According to LAK, ZrW2AlC4 in C2/m (remark: doubtful: it includes the strain energy of another functional's geometry) has an E$_{form}$ of -0.10 eV per atom.

According to r2SCAN, Y3In5 in Cmmm has an average DOS within approximately ±0.2 eV of the Fermi level of 0.459 states/eV per atom, a G$_{H}$ of 33.18 GPa, a polycrystalline Young's modulus (Hill) of 84.16 GPa, a Hill-averaged Poisson ratio of 0.268, a polycrystalline longitudinal sound velocity of 3.923 km/s and a polycrystalline shear wave velocity of 2.208 km/s.

According to r2SCAN, CoFe in Pnma has a cell volume per atom of 11.5 Å³ per atom. In the lab, CoFe (Pm-3m) shows a volume of 11.66 Å³/atom (diffraction).

According to LDA, CoPdO3 in R3 (R3 order with 62% unlike pairs) (remark: doubtful: it includes the strain energy of another functional's geometry) has an energy relative to the R$\bar{3}$ ordering of 36.22 meV per atom.

According to HSEsol, D8m Si$_{3}$W$_{5}$ has a cell volume per atom of 14.0 Å³ per atom.

According to HSE06, AgAlO$_{2}$ in P6$_{3}$/mmc, #194 (+6.75% shear, axes [0001] and [11$\bar{2}$0]) has a computed minimum vertical band gap of 4.201 eV, an E(ε) − E(0) of 2.726 meV per atom and a shearing stress of 1.169 GPa.

At the PBEsol level, CsKSn2As2 in P3m1 shows a θ$_{D}$ from the mean sound velocity of 191.6 K.

According to r2SCAN, Cu$_{7}$V in Fm$\bar{3}$m, #225 has a mass per unit volume of 8.565 g/cm^3, a ⟨d$_{NN}$⟩ of 2.571 angstrom, a lattice parameter along the a axis of 7.271 angstrom and an average of the 12 shortest interatomic distances from the Cu site of 2.571 angstrom.

At the r2SCAN level, MnIrPt6 in I4/mmm (+2.4% biaxial strain in the (001) plane) shows a perpendicular strain ε$_{⊥}$ along the (001) normal of -2.846 %.

At the r2SCAN level, Co$_{3}$FeNi$_{6}$Pd$_{4}$ in Pm, #6 shows a net magnetic moment μ of 1.05 μB/atom.

According to r²SCAN+D3(BJ), As4Se2S3 in C2/c (-3.6% uniaxial strain along [100]) (remark: doubtful) has an extinction coefficient at 589 nm of 0.904.

According to HSE06, CaNb$_{2}$O$_{8}$Zr in I$\bar{4}$m2, #119 (+4.5% shear, axes [110] and [001]) has a computed minimum vertical band gap of 4.869 eV, a median of the energy distribution of optical transitions of 9.749 eV, an E(ε) − E(0) of 1.734 meV per atom and a shearing stress of 1.038 GPa.

At the LDA level, CNNaO in R3m, #160 ((0001)-plane biaxial strain: -2.4%) shows a harmonic average of the effective mass of holes over crystal directions of 2.034 mₑ, an E(ε) − E(0) of 2.433 meV per atom and a mean in-plane stress σ$_{∥}$ (positive = tensile) of -1.318 GPa.

According to LAK, SiTaW in P$\bar{6}$2m, #189 has an average DOS within approximately ±0.2 eV of the Fermi level of 0.282 states/eV per atom.

At the PBEsol level, HfSi$_{4}$W$_{2}$Zr in Pmmm, #47 shows a cell volume per atom of 15.6 Å³ per atom.

At the MACE-MPA-0 (machine-learned potential) level, BaNbO$_{8}$Sb$_{2}$ in P$\bar{3}$m1, #164 shows a cell volume per atom of 18.4 Å³ per atom.